First-principles data

| compound | space group | functional | volume [Å³/atom] | observed |
|---|---|---|---|---|
| Rb2Pb(CO3)2 | R-3m, #166 | DFT-r2SCAN | 16.1 | - |
| Sr2Co2O5 | I-42m, #121 | r2SCAN+U | 13.6 | Sr2Co2O5 (Ima2): volume = 13.36 Å³/atom (diffraction) |
| NiZr4S8 | C2/m, #12 | DFT-r2SCAN | 21.4 | - |
| TlLuF6 | Amm2, #38 | optB86b-vdW | 11.8 | - |
| ZrIrSb | Pnma, #62 | r2SCAN+rVV10 | 19.0 | - |
| CsH3 | R3m, #160 | r2SCAN+rVV10 | 20.3 | - |
| YMn6AlO9 | Cm, #8 | r2SCAN+U | 12.9 | - |
| NaCdP | F-43m, #216 | DFT-r2SCAN | 21.6 | - |
| Yb2ScSi2 | P4/mbm, #127 | DFT-r2SCAN | 22.2 | - |
| MgTiN2 | R-3m, #166 | DFT-r2SCAN | 9.8 | - |
| Cs2Sc2SnS6 | P-31m, #162 | DFT-PBE | 28.4 | - |
| NaBe2(BO3)F2 | C2, #5 | r2SCAN+rVV10 | 10.1 | volume = 10.66 Å³/atom (diffraction) |
| GdPt2Zn | Fm-3m, #225 | DFT-PBE | 18.6 | - |
| NaPdTl | Fmmm, #69 | DFT-r2SCAN | 21.7 | - |
| PdAs3 | Im-3, #204 | DFT-r2SCAN | 20.5 | - |
| CsFeS2 | Immm | DFT-r2SCAN | 29.6 | volume = 28.79 Å³/atom (diffraction) |